Computed values

* CrMoPt4 [P4/mmm, No. 123]: DFT-PBEsol density of states within about 0.4 eV of the Fermi level 0.862 states/eV per atom, highest zone-centre vibration of the computed cell 287.6 cm⁻¹
* CdIn2GeSbAs3 [Cm, No. 8]: B3LYP+SOC (remark: doubtful) computed band gap 0.37 eV
* Cd4S2SeTe [R3m, No. 160]: DFT-r2SCAN mean electron mass 0.10 m_e
* AlIn3P3Sb [Pm, No. 6], under uniaxial strain of +2.4% in the [100] direction: PET-MAD-S 1.6 (machine-learned potential) energy relative to the unstrained cell 2.612 meV/atom, uniaxial stress, positive in tension 1.358 GPa
* HfGeAs [P4/nmm, No. 129]: MACE-MPA-0 (machine-learned potential) elastic constant C44 36.18 GPa, Poisson's ratio (Hill average) 0.290, longitudinal speed of sound in a polycrystal 4.502 km/s, transverse speed of sound in a polycrystal 2.447 km/s, elastic Debye temperature 307.7 K
* Mg3Zn5S8 [P3m1]: HSE06+BSE refractive index at 589 nm with excitons 2.393
* GaAlNP [P3m1, No. 156]: DFT-r2SCAN lowest optical phonon at the zone centre (negative if imaginary) 73.66 cm⁻¹
* Pb2MgS2Se [P-3m1, No. 164], in the unit cell of Pb2CdS2Se: OFR2 computed band gap 0.64 eV
* AlSiTe3 [C2/m, No. 12], +1.5% biaxial strain in (001), no Poisson relaxation: r2SCAN+rVV10 energy relative to the unstrained cell 5.177 meV/atom, mean in-plane stress, positive in tension 1.822 GPa
* Rb3SeO4F [P-43m, No. 215]: MS2 (remark: doubtful: it includes the strain energy of another functional's geometry) energy of formation -1.70 eV/atom
* rutile germanium dioxide, under uniaxial strain of -1% in the [110] direction: DFT-HSE06 computed band gap 3.84 eV; vs expt.: unstrained GeO2 (rutile, P42/mnm): band gap = 4.68 eV (10 K, optical absorption)
* ScInAl2N4 [C2/m]: TPSS (remark: doubtful) hole mass (harmonic mean over directions) 0.526 m_e
* platinum (Pt) [R-3m, No. 166]: DFT-HSE06 density of states within about 0.2 eV of the Fermi level 1.108 states/eV per atom, mean Fermi velocity 5.853 10⁵ m/s
* LaAgZnGa2 [I-4m2, No. 119]: DFT-r2SCAN volume 20.3 Å³/atom
* tetradymite-type Bi2Te2Se [R-3m, No. 166], [11-20]–[1-100] shear strain: +3.6%: DD-r2SCANH computed smallest direct gap 0.639 eV; vs expt.: unstrained Bi2Te2Se (kawazulite, rhombohedral tetradymite-type, R-3m): band gap = 0.3 eV (single crystal, 295 K, infrared reflectance with Kramers-Kronig analysis)
* HfTiSe2Te2 [Pm, No. 6]: rVV10 (remark: without LO-TO splitting) top optical phonon 251 cm-1